DFT results

* Na₂GeSSe₂ in No. 36: PET-MAD-S 1.6 (machine-learned potential) polycrystalline shear modulus in the Voigt-Reuss-Hill approximation 10.13 GPa, polycrystalline Young's modulus (Hill) 26.93 GPa, Voigt-Reuss-Hill Poisson ratio ν_VRH 0.329, longitudinal wave speed cL in a polycrystal 3.569 km/s, polycrystalline shear wave velocity 1.801 km/s, Debye temperature ΘD from the average sound velocity 199.5 K
* Ba₂SrFeO₆ in No. 225: optB88-vdW calculated electronic band gap 0.00 eV
* BaAs₂O₆ in No. 15, uniaxially strained by -0.75% along [001]: HSE06 d_max from O to its first coordination shell 1.883 Å, mean lateral strain ε_lat 0.249 %
* CuSnO2 in C2/m: r2SCAN+D3(BJ)-ATM maximum local spin moment 0.621 μ_B
* Sc3Ag3VTe8 in R-3m: r²SCAN magnetic moment 0.11 μ_B/atom
* C₂₂H₁₄N₂O₂S in No. 15, (100) in-plane biaxial strain of -0.8%: r2SCAN+D4 cell volume per atom 10.2 Å³/atom; vs experiment: unstrained C22H14N2O2S (C2/c): volume = 10.67 Å³/atom (293 K, diffraction)
* LaY₄AlO₉ in No. 8: SevenNet-0 (machine-learned potential) cell volume per atom 14.2 Å³/atom
* Fe₅In in No. 123: GGA-PBEsol spin polarization P close to the Fermi level -9.53 %, maximum local spin moment 2.343 μ_B, element-resolved orbital moment for the most magnetic element 0.052 μ_B
* Cu₃BiSe₄ in No. 215: HSE06 N(E) within ~0.2 eV of EF 0.275 states/eV per atom
* Mg₃Zn₄Se₇ in No. 160: PET-MAD-S 1.6 (machine-learned potential) lowest zone-center optical phonon frequency (negative if imaginary) 27.52 cm⁻¹
* Ti₃VO₈ in No. 21, (100) in-plane biaxial strain of -2.25%: r²SCAN cell volume per atom 11.0 Å³/atom
* LuPt2Al in Fm-3m, on the lattice of ScPt2Al: GGA-PBEsol bulk modulus 220 GPa
* C₂H₁₈CdN₂O₁₂S₂ in No. 2, at 0.5 gigapascals: rVV10 (remark: doubtful) directionally averaged hole effective mass (harmonic mean) 3.938 m₀
* CeIrCoSi₂ in No. 119: r²SCAN (remark: doubtful) N(E) within ~0.2 eV of EF 0.917 states/eV per atom
* Bi₃O₄I in No. 123: r²SCAN electron effective mass 0.24 m₀
* M-yttrium niobate: GGA-PBEsol (remark: doubtful) electron effective mass 1.33 m₀
* ordered Mo₀.₅W₀.₅Si₂ in No. 129: SevenNet-l3i5 (machine-learned potential) cell volume per atom 13.6 Å³/atom
* ScPd₂Ga₄ in No. 166: PBEsol+DMFT largest paramagnetic-state d-shell local moment at long times 0.009 μ_B, largest instantaneous d-shell magnetic moment 0.781 μ_B, quasiparticle mass enhancement 1/Z 1.008
* CrRh2Pb in I4/mmm, -1% biaxial strain in the (001) plane: r²SCAN a 4.125 Å, c-axis length 7.430 Å, crystallographic density Dx 12.21 g/cc, average nearest-neighbor distance 2.776 Å, shortest Cr–neighbor distance in the first coordination shell 2.776 Å, d_max from Cr to its first coordination shell 2.917 Å
* arsenic trisulfide in No. 2, uniaxially strained by +1% along [010]: rev-vdW-DF2 electron effective mass 0.64 m₀
* SiSe₃ in No. 11: rev-vdW-DF2 calculated electronic band gap 0.00 eV
* Rh₃NiAl₆ in No. 38, at 4 gigapascals: r²SCAN d_max from Rh to its first coordination shell 3.062 Å, volumetric strain -2.164 %
* ordered Sn₀.₂₅Ge₀.₇₅Te in No. 47, at 0.5 gigapascals: LDA cell volume per atom 26.7 Å³/atom
* ordered GaSe₀.₅S₀.₅ in No. 164: rev-vdW-DF2 cell volume per atom 23.4 Å³/atom